Task: estimate the GGA-PBEsol result for NiAuSn₈ (C222).
Answer: V/N 23.5 A^3/atom

Q: What does GFN1-xTB (tight binding) give for InGa₂Al₃As₆ (P3m1)?
A: The V/N is 22.9 A^3/atom.

Task: estimate the MACE-MPA-0 (machine-learned potential) result for BaCaSn₂O₆ (P4/mmm).
Answer: V/N 14.0 A^3/atom

Task: estimate the PET-OMat-S (machine-learned potential) result for Co₅Al (P4/mmm).
Answer: V/N 11.2 A^3/atom

Task: estimate the GGA-PBEsol result for FeNi9Zn2 (P4/mmm).
Answer: V/N 10.8 A^3/atom

Task: estimate the GGA-PBEsol result for YGaSnSi (P4/mmm).
Answer: V/N 20.4 A^3/atom

Task: estimate the r²SCAN result for Zr₃Pt₄Sb₄ (I4̄2m).
Answer: V/N 23.2 A^3/atom

Q: What does PET-OMat-S (machine-learned potential) give for ScAgZn₆ (Cmmm) (P4/mmm order)?
A: The V/N is 16.2 A^3/atom.

Task: estimate the GGA-PBEsol result for InSiO (R3̄m).
Answer: V/N 15.9 A^3/atom

Task: estimate the GGA-PBEsol result for Pb₂H₃I (P3̄m1).
Answer: V/N 18.4 A^3/atom

Task: estimate the MS2 result for CaB₂Te₄ (I4/m).
Answer: V/N 27.9 A^3/atom

Q: What does r²SCAN give for HfCo₂NiSi₅ (P3m1) (+1.6% uniaxial strain along [0001])?
A: The V/N is 13.9 A^3/atom.

Task: estimate the r²SCAN result for CuAu5 (C2/m).
Answer: V/N 16.7 A^3/atom

Q: What does optB88-vdW give for AuPd₃ (Cmmm) (at 3 GPa)?
A: The V/N is 15.8 A^3/atom.

Task: estimate the GGA-PBEsol result for La₃Mg₄Lu (P4/mmm).
Answer: V/N 28.5 A^3/atom

Task: estimate the r²SCAN result for PbMgF₄ (Cmcm).
Answer: V/N 13.4 A^3/atom

Task: estimate the GGA-PBEsol result for iridium tetrafluoride (Fdd2) (+0.5% biaxial strain in the (100) plane).
Answer: V/N 13.0 A^3/atom

Task: estimate the PET-OMat-S (machine-learned potential) result for AuNiAl₂ (P3m1).
Answer: V/N 15.1 A^3/atom

Q: What does r²SCAN give for RaSb₂O₆ (P3̄1m) (+3% biaxial strain in the (0001) plane)?
A: The V/N is 16.9 A^3/atom.

Experiment gives GdNi5 (P6/mmm) a volume of 13.76 Å³/atom (diffraction).
Task: estimate the SevenNet-0 (machine-learned potential) result for GdNi5 (P6/mmm).
Answer: V/N 13.6 A^3/atom

Q: What does PET-OMat-S (machine-learned potential) give for EuNiSn₃ (I4mm) (-1.6% biaxial strain in the (001) plane)?
A: The V/N is 24.0 A^3/atom.

Q: What does SCAN give for Pt3Te2 (R32)?
A: The V/N is 20.5 A^3/atom.

Task: estimate the LDA result for Ga3Al3As2Sb4 (P3m1).
Answer: V/N 26.2 A^3/atom

Q: What does PET-MAD-S 1.6 (machine-learned potential) give for ordered Sn₁.₅Ge₁.₅Pb (R3m)?
A: The V/N is 32.3 A^3/atom.